At the WC level, Co2 Sc2 Zn1 (Immm, orthorhombic) shows a D(E) averaged from about 0.2 eV below to about 0.2 eV above EF of 0.737 states/eV per atom. At the PET-MAD-S 1.6+D3(BJ) (machine-learned potential) level, chalcopyrite AgGaS2 (I-42d, tetragonal) (+1.2% biaxial strain in the (100) plane) shows an energy relative to the unstrained structure of 1.118 meV/atom and a ⟨σ∥⟩ (tension positive) of 0.672 GPa. At the MS1 level, IrN2 (P21/c) (+1% uniaxial strain along [010]) shows a calculated energy band gap of 0.5 eV. At the rVV10 level, S10 Sn3 V2 (C2/m, monoclinic) shows a formation energy from the elements of -0.6 eV per atom. At the vdW-DF2 level, H6 Li3 Ni1 (C2/m, monoclinic) (remark: doubtful: it includes the strain energy of another functional's geometry) shows a formation energy from the elements of -0.3 eV per atom. According to r2SCAN, As1 In1 Pd2 Zr2 (I-42d, tetragonal) has a formation energy from the elements of -0.8 eV per atom. At the HSE06 level, Sn2S (P63/mmc) shows a D(E) averaged from about 0.2 eV below to about 0.2 eV above EF of 0.306 states/eV per atom. At the MACE-MPA-0 (machine-learned potential) level, MnRhCoGe (F-43m) shows a longitudinal sound speed in the polycrystalline material of 5.480 km/s, a vt (polycrystal) of 2.408 km/s and a Debye temperature from elastic wave velocities of 343.3 K. At the GLLB-SC level, S1 Se2 (P21, monoclinic) (-1.2% biaxial strain in the (001) plane) shows a hole effective mass mh* harmonically averaged over directions of 1.307 m₀. At the HSE06 level, Cs3CrO8 (I-42m) shows a calculated energy band gap of 3.8 eV. According to AM05, InSb (Pmna) has a D(E) averaged from about 0.4 eV below to about 0.4 eV above EF of 0.512 states/eV per atom. According to r2SCAN, Mg2 Pd3 Pt1 (Cmmm, orthorhombic) (+0.75% biaxial strain in the (001) plane) has a D(E) averaged from about 0.2 eV below to about 0.2 eV above EF of 0.404 states/eV per atom, an energy relative to the unstrained structure of 0.474 meV/atom and a ⟨σ∥⟩ (tension positive) of 0.731 GPa. At the HSE06 level, Ca2 Cu1 O3 (Immm, orthorhombic) (at 15 GPa) shows a calculated energy band gap of 0.0 eV. As measured, Ca2 Cu1 O3 (Immm) at ambient pressure has a band gap of 1.7 eV (electron spectroscopy). According to OFR2, Au4 W1 (R-3m, rhombohedral) has a calculated energy band gap of 0.0 eV. At the PBEsol level, gamma-Na2UF6 shows a formation energy from the elements of -3.2 eV per atom. According to r2SCAN, Al1 Hf1 Pd6 (P4/mmm, tetragonal) has a density of 11.55 g/cm³, an average distance from each atom to its closest neighbor of 2.744 Å, a lattice parameter along the a axis of 3.946 Å, a c lattice constant of 15.58 Å and an avg. NN distance at the Al site (12 neighbors) of 2.758 Å. According to rev-vdW-DF2, Ga8 S3 Se4 Te1 (P3m1, trigonal) (-0.8% biaxial strain in the (0001) plane) has a V/N of 24 Å3/atom. According to PBEsol0, Br5 I1 Mg2 Mn1 (Cm, monoclinic) (spins ferromagnetic) has a maximum site-projected spin moment of 4.551 Bohr magnetons. At the r2SCAN level, RhPt2Cu4Ni (I4/mmm) (-0.5% biaxial strain in the (001) plane) shows a lattice parameter along the a axis of 5.288 Å, a c lattice constant of 7.269 Å, a density of 13.17 g/cm³, an average distance from each atom to its closest neighbor of 2.607 Å, a shortest Cu nearest-neighbour distance of 2.607 Å and a longest Cu bond length in the first coordination shell of 2.644 Å. According to HSE06, Np1 Pt1 (Cmcm, orthorhombic) (+3% biaxial strain in the (001) plane, other dimensions held) (remark: doubtful: the cell isn't fully relaxed) has a calculated energy band gap of 0.0 eV. According to r2SCAN, Co3 Ni2 Pd1 (Amm2, orthorhombic) has a D(E) averaged from about 0.2 eV below to about 0.2 eV above EF of 0.729 states/eV per atom, a spin polarisation of the electronic states near the Fermi level of -63.51 % and a maximum site-projected spin moment of 2.063 Bohr magnetons. According to r2SCAN, Au2 Sc3 Si4 (C2/m, monoclinic) has a D(E) averaged from about 0.2 eV below to about 0.2 eV above EF of 0.393 states/eV per atom. At the r2SCAN+rVV10 level, Ta2WMoCo8 (P3m1) shows a V/N of 12 Å3/atom. At the MACE-MPA-0+D3(BJ) (machine-learned potential) level, Nb1 O7 Y3 (Pnma, orthorhombic) (remark: without LO-TO splitting) shows a highest phonon wavenumber at q = 0 (without LO–TO splitting) of 858 cm-1.